{"compound": "Ga5PSb4", "space_group": "I-4", "system": "at 3 GPa", "method": "HSE", "calculated bandgap energy [eV]": 1.35}
{"compound": "tetragonal Ti8W", "space_group": "I4/mmm", "method": "HSEsol", "calculated bandgap energy [eV]": 0.00}
{"compound": "orthorhombic MnFe3Co3", "space_group": "Fmm2", "system": "+2.4% uniaxial strain along [010]", "method": "GGA-PBEsol", "calculated bandgap energy [eV]": 0.00}
{"compound": "cubic MgCr5S8", "space_group": "F-43m", "method": "HSEsol", "calculated bandgap energy [eV]": 0.00}
{"compound": "monoclinic Sr2TiIrO6", "space_group": "C2/m", "method": "GGA-PBEsol", "calculated bandgap energy [eV]": 0.00}
{"compound": "CaO6Br2", "space_group": "C2/c", "method": "GGA-PBEsol", "calculated bandgap energy [eV]": 3.74}
{"compound": "orthorhombic BaCu3InS4", "space_group": "Ama2", "experimental value": "band gap = 2.02 eV (UV-vis diffuse reflectance)", "method": "r²SCAN", "calculated bandgap energy [eV]": 1.18}
{"compound": "monoclinic PbTiGeO5", "space_group": "C2/c", "system": "on the lattice of CaTiGeO5", "method": "HSE", "calculated bandgap energy [eV]": 2.96}
{"compound": "orthorhombic NbW3Mo", "space_group": "Fmm2", "method": "MS-PBEl", "calculated bandgap energy [eV]": 0.00}
{"compound": "Ti4AlN3 MAX phase", "experimental value": "band gap = 0 eV (a metal, no gap)", "method": "HSE", "calculated bandgap energy [eV]": 0.00}
{"compound": "GeSb2Te4", "system": "sheet, +2% uniaxial strain along a shortest lattice vector, other dimensions held", "method": "r²SCAN", "remark": "doubtful: the k-points may have missed a band edge, or a crossing of bands", "calculated bandgap energy [eV]": 0.43}
{"compound": "orthorhombic CoNi3Si8", "space_group": "Cmmm", "system": "+1.5% biaxial strain in the (010) plane", "method": "r²SCAN", "calculated bandgap energy [eV]": 0.00}
{"compound": "orthorhombic TlPbBr3", "space_group": "Pnma", "method": "evGW0@PBEsol", "calculated bandgap energy [eV]": 3.49}
{"compound": "tetragonal YIr2P2", "space_group": "P4/nmm", "method": "SCAN", "calculated bandgap energy [eV]": 0.00}
{"compound": "trigonal Ti3SbO2", "space_group": "P-3m1", "system": "at 3 GPa", "method": "HSE", "calculated bandgap energy [eV]": 0.00}
{"compound": "tetragonal CrRhPtPd", "space_group": "P4mm", "system": "+3% biaxial strain in the (100) plane, other dimensions held", "method": "HSE", "calculated bandgap energy [eV]": 0.00}